| formula | space group | functional | remark | result | experimental value |
|---|---|---|---|---|---|
| C11H11CdNO5 | No. 2 | r2SCAN+rVV10 | - | energy offset between the first and second valence bands 0.07 eV | - |
| Mg4Se3S | Pmn21 | r2SCAN+rVV10 | - | c-axis hole effective mass 0.76 m_e; a-axis hole mass mh,a 2.7 m_e; hole effective mass along b 3.3 m_e | - |
| C8H10N4O5 | No. 2 | r2SCAN+rVV10 | - | average Bader charge of C 0.57 e; average Bader charge of H 0.28 e; average Bader charge of O -0.85 e; average Bader charge of N -0.78 e | - |
| Ca2Pt3GaSi4 | P-4m2 | r2SCAN | metallic, and in good metals electrons carry most of the heat | ratio of bulk modulus to shear modulus 3.34; speed of sound (longitudinal) 4.66 km s⁻¹; transverse sound velocity 2.15 km s⁻¹; Debye velocity 2.43 km s⁻¹; θD 278 K; glass limit of κ_lat 0.74 W/m·K | - |
| Ba4Rh | No. 64 | r2SCAN+rVV10 | - | magnetic polarization J 0.020 T; spin polarization at EF 0.0 % | - |
| SrRhZnGa | No. 160 | r2SCAN | - | number of electrons in occupied 4d states per Rh atom 8.7; mean energy of the filled rhodium 4d states measured from the Fermi level -2.24 eV; number of electrons in occupied 3d states per Zn atom 10; mean energy of the filled zinc 3d states measured from the Fermi level -7.50 eV; number of electrons in occupied 4s states per Ga atom 1.4; mean energy of the filled gallium 4s states measured from the Fermi level -6.84 eV | - |
| Aurivillius-phase BaBi2Ta2O9 | No. 139 | r2SCAN | - | E above hull 17 meV/atom; cohesive energy Ec 5.99 eV/atom; ρ_calc 9.18 g/cc; DFT+SOC formation energy -2.487 eV/atom | - |
| Sr3ThTe7 | No. 44 | r2SCAN+rVV10 | - | ΔEf -1.5 eV/atom | - |
| Ca2OBrF | C2/m | r2SCAN | - | hole effective mass along b 4.7 m_e; hole eff. mass (10° from a) 9.5 m_e; hole mass 10° off the ab-plane normal 46 m_e | - |
| Y6CrGe2S14 | No. 1 | r2SCAN | - | elastic tensor component C24 -0.2 GPa; elastic tensor component C25 3.0 GPa; elastic tensor component C26 -1.9 GPa; elastic tensor component C34 0.5 GPa; elastic tensor component C35 -1.9 GPa; elastic tensor component C36 1.0 GPa | - |
| Tb2O3 | No. 206 | r2SCAN | - | modulus of rigidity 65.0 GPa; tensile modulus 171 GPa; Poisson ratio 0.31; ρ_calc 7.99 g/cc; bulk modulus (K) 153 GPa; Ranganathan–Ostoja-Starzewski anisotropy index 0.12 | density = 7.87 g/cm³, bulk modulus = 148 GPa (C-type cubic bixbyite, powder, 300 K, high-pressure XRD) |
| CaCuSi3 | No. 107 | r2SCAN | - | imaginary part of the interband dielectric function at 0.5 eV 29; imaginary part of the interband dielectric function at 0.75 eV 18; imaginary part of the interband dielectric function at 1 eV 13; imaginary part of the interband dielectric function at 1.25 eV 15; imaginary part of the interband dielectric function at 1.5 eV 22; imaginary part of the interband dielectric function at 2 eV 23 | - |